PBEsol gives GaNiV (space group P6$_{3}$/mmc) (remark: without LO-TO splitting) a top zone-centre optical mode of 287 cm-1.
r2SCAN predicts that the (100) surface of Ga$_{2}$Zn$_{2}$Y (space group I4/mmm) (12.1 Å film) (remark: doubtful: the cells may differ in a second way, such as a distortion that only some of them made, so their differences needn't come from the stated change) has a γ$_{surf}$ of 1.11 J/m^2.
r2SCAN gives the (100) surface of Rb2VCl3F (space group Immm) (4.2 Å film) (remark: not the ground state) a largest single-site spin moment (m$_{max}$) of 2.280 μ_B.
r2SCAN predicts that Ru2SnPb3 (space group Fmm2) has a V/N of 21.3 Å^3/atom.
PBEsol+DMFT gives TiNiSb (space group F-43m) a maximum long-time d-shell magnetic moment in the paramagnetic phase of 0.329 μ_B and a largest instantaneous d-shell magnetic moment of 1.675 μ_B.
r2SCAN gives the (010) surface of AlGa$_{3}$InSb$_{5}$ (space group Cm) (4.4 Å film) an electron affinity (EA) of 3.77 eV.
HSE06 gives β-Ga2Se3 (space group Cc) an a-axis length of 6.743 angstrom, a length of lattice vector b of 11.88 angstrom and a unit-cell parameter c of 6.704 angstrom. When Ga2Se3 (Cc) is measured, a = 6.66 Å (diffraction structure determination, on the paper's own axes).
PBEsol gives Al$_{2}$Ga$_{3}$P$_{2}$As$_{3}$ (space group C2) a bulk modulus B of 76 GPa.